crystal  space group  system  theory  remark  result  experiment
orthorhombic CsLaZnTe$_{3}$  #63  -  HSE06  -  calculated minimum direct energy gap 2.32 eV; calculated E$_{g}$^SOC 2.07 eV; density 4.97 g/cm3; ΔE vs. competing phases -5 meV/atom  band gap 2.12 eV (orthorhombic, approximate), density 5.248 g/cm³ (orthorhombic, 153 K, calculated from X-ray cell)
Cu2Al2Te3S  C2  (101) surface  r²SCAN+rVV10  -  valence band maximum below the vacuum level 5.17 eV  -
orthorhombic Mg$_{5}$In$_{2}$  #72  (110) facet  r2SCAN  on (110), nearest to Mg  energy barrier for dissociating gaseous H$_{2}$ on the surface (r²SCAN) 0.77 eV; DFT-r2SCAN transition-state energy for bond cleavage in H$_{2}$ 0.77 eV  -
rhombohedral InGe$_{6}$Te$_{8}$  #148  -  r²SCAN+rVV10  -  exfoliation energy (E$_{exf}$) 21.0 meV/Å^2; E$_{exf}$ (no vdW term) 7.25 meV/Å^2  -
Al6C3N2  R-3m  -  HSE06  -  calculated minimum direct energy gap 1.27 eV  -
MgZn2Se3  Imm2  -  evGW0 from r²SCAN  -  lowest direct quasiparticle bandgap at the evGW₀ level 3.49 eV  -
InGa3N4  P-43m  -  r²SCANh  -  calculated E$_{g}$ 2.07 eV  In0.25Ga0.75N (alloy, wurtzite, P63mc): band gap 2.71 eV (film, spectroscopic ellipsometry)
cubic V$_{8}$C$_{7}$  #212  -  PBEsol  -  bulk modulus 271 GPa  -
orthorhombic CdInSbTe  #31  -  HSE06+D3  -  calculated minimum direct energy gap 1.04 eV; calculated E$_{g}$^SOC 0.82 eV; density 5.92 g/cm3; ΔE vs. competing phases 20 meV/atom  -
ThCr2Si2-type LaCo$_{2}$P$_{2}$  -  -  r2SCAN  the magnetic order is undecided  net magnetization 0.00 μB per atom  net moment 0.184 μB/atom (at 2 K, from Arrott plots of the magnetisation, on a single crystal)
trigonal Mo$_{2}$AlGe$_{3}$  #153  (10$\bar{1}$2) facet  r2SCAN  -  surface energy σ 1.93 J m⁻²  -
Ca2CuAg  Amm2  -  r²SCAN+rVV10  -  average volume per atom 24.9 Å³ per atom  -
cubic In$_{2}$V$_{2}$O$_{7}$  #227  -  r²SCAN+U+rVV10  -  bulk modulus 221 GPa  -
orthorhombic La$_{3}$BiO$_{7}$  #63  -  r²SCAN+rVV10  -  net magnetization 0.00 μB per atom  -
BaCuTe2  P4/nmm  -  r2SCAN  -  average volume per atom 31.1 Å³ per atom  -
CO2  P42/mnm  -  rev-vdW-DF2  -  E$_{form}$ -1.36 eV per atom  -